formula, symmetry, theory, r2SCAN+SOC band gap [eV], experiment
K3Mg2HgF9, P-3m1, r²SCAN+SOC, 4.04, -
RbCaTaS4, "P21/m, No. 11", r²SCAN+SOC, 2.76, -
BiScO3, "P21/c, No. 14", r²SCAN+SOC, 2.96, -
SrAgTeF, "P4/nmm, No. 129", r²SCAN+SOC, 1.65, -
Na4P4O8N4H4·2H2O, C2/c, r²SCAN+SOC, 5.35, -
RbAgZnCl4, "P21/m, No. 11", r²SCAN+SOC, 3.59, -
AgZrF5, Immm, r²SCAN+SOC, 3.38, -
ordered LiTa0.5Nb0.5O3, "R3, No. 146", r²SCAN+SOC, 3.99, -
Ba4B11O20F, "Cmc21, No. 36", r²SCAN+SOC, 5.60, -
SrTe, "P63/mmc, No. 194", r²SCAN+SOC, 1.99, SrTe (Fm-3m): smallest direct gap 3.6 eV (optical spectroscopy)
C12H12CdN12, "P-1, No. 2", r²SCAN+SOC, 4.70, -
C6H3ClN2O5, "P21, No. 4", r²SCAN+SOC, 1.82, -
ordered BaTe0.75Se0.25, "Pmmm, No. 47", r²SCAN+SOC, 1.74, -
CuPt-ordered GaAs0.5P0.5, "R3m, No. 160", r²SCAN+SOC, 1.38, "GaAs0.5P0.5 (alloy, F-43m): band gap 2.0 eV (300 K)"
LiCaYS3, C2/m, r²SCAN+SOC, 1.92, -
BaGe2F6, C2/c, r²SCAN+SOC, 4.99, -
Rb3AgCr2O8, "P-3m1, No. 164", r²SCAN+SOC, 2.60, -
β-Ba3Ge4, -, r²SCAN+SOC, 0.14, -
AgRhF4, "P21/c, No. 14", r²SCAN+SOC, 0.83, -
C15H8F3NO2, "Cc, No. 9", r²SCAN+SOC, 3.00, -
Rb3TlTh2S6, "C2/m, No. 12", r²SCAN+SOC, 1.86, -
LaZn3P3, "P63/mmc, No. 194", r²SCAN+SOC, 0.36, "band gap 0.4 eV (hexagonal ScAl3C3-type, powder, UV-Vis diffuse reflectance)"
RbK2Br3, "P-3m1, No. 164", r²SCAN+SOC, 4.91, -
Ca4Sb6O19, "I23, No. 197", r²SCAN+SOC, 3.13, -